PBE0 gives perovskite-type RbNbO3 [Amm2] a calculated lowest direct bandgap of 5.107 eV.
When unstrained InSe (P-6m2) is measured, the band gap is 1.31 eV (4 K, near-band-edge photoluminescence peak). r2SCAN+rVV10 predicts that ε-InSe [P-6m2] (+3% biaxial strain in the (0001) plane) (remark: doubtful: the gap is so narrow that the bands may be crossed or inverted) has a calculated lowest direct bandgap of 0.121 eV.
HSE06@PBE predicts that ZnSnGe2O7 [C2] has a calculated lowest direct bandgap of 4.196 eV.
DFT (r2SCAN) gives ScAlN2 [P3m1] a calculated lowest direct bandgap of 3.609 eV.
DFT-PBE predicts that ordered AlP0.5As0.5 [P-4m2] ([100]–[001] shear strain: +1.8%) has a calculated lowest direct bandgap of 1.439 eV.
DFT (r2SCAN) predicts that Sc4In3N7 [C2/m] has a calculated lowest direct bandgap of 1.312 eV.
As measured, unstrained LaAlO3 (R-3c) has a band gap of 5.6 eV (single crystal, optical measurement). DFT-PBEsol gives cubic LaAlO3 (under biaxial strain of +4.5% in the (111) plane, other dimensions fixed) a calculated lowest direct bandgap of 3.215 eV.
Experimentally, BN (hexagonal (layered), P63/mmc) has a smallest direct gap of 6.42 eV (film, 300 K, photocurrent excitation spectroscopy). hybrid DFT (HSE06) gives BN [F-43m] a calculated lowest direct bandgap of 10.53 eV.
Measurements on NaCl (Fm-3m) find a band gap of 9.1 eV. DFT (LDA) predicts that rock-salt NaCl has a calculated lowest direct bandgap of 5.081 eV.
DFT-PBE gives SnSiO4 [P2] (remark: doubtful: this method may have relaxed the cell to another structure than the given one) a calculated lowest direct bandgap of 2.423 eV.
When SiO2 (P42/mnm) is measured, the optical gap is 8.75 eV (single crystal, 290 K, optical absorption threshold). PBE0 gives α-cristobalite SiO2 [P43212] a calculated lowest direct bandgap of 8.063 eV.
MS2 predicts that an atomically thin sheet of ordered In0.5Ga0.5S (in-plane uniaxial ε = +3%, ⊥ shortest lattice translation) has a calculated lowest direct bandgap of 2.234 eV.